{"compound": "Hf2In", "space_group": "P63/mmc", "system": "(0001) surface", "method": "r2SCAN meta-GGA", "surface energy [J/m²]": 1.43}
{"compound": "cubic CrO2", "space_group": "Pa-3, cubic", "method": "r2SCAN meta-GGA", "bulk modulus [GPa]": 261, "experiment": "CrO2 (P42/mnm): bulk modulus 235 GPa (powder, high-pressure X-ray diffraction)"}
{"compound": "triclinic Cu2Ti5O11", "space_group": "P-1, triclinic", "method": "r2SCAN meta-GGA", "shear modulus [GPa]": 30, "Young's modulus [GPa]": 79}
{"compound": "monoclinic SbAsTeSe2", "space_group": "P21/c, monoclinic", "method": "HSE06+D3", "formation energy [eV per atom]": -0.13}
{"compound": "rhombohedral Gd2Y3Sc27O48", "space_group": "R-3, rhombohedral", "method": "r2SCAN meta-GGA", "formation energy [eV per atom]": -3.83}
{"compound": "BiScSnO6", "space_group": "P42nm", "method": "r2SCAN+rVV10", "shear modulus [GPa]": 84, "Young's modulus [GPa]": 220}
{"compound": "orthorhombic YCoSi2", "space_group": "Cmcm, orthorhombic", "system": "(100) facet, no spin", "method": "r2SCAN meta-GGA", "work function [eV]": 4.20}
{"compound": "orthorhombic Nd2Ni2Sn", "space_group": "Immm, orthorhombic", "system": "(011) facet, no spin", "method": "r2SCAN meta-GGA", "surface energy [J/m²]": 1.18}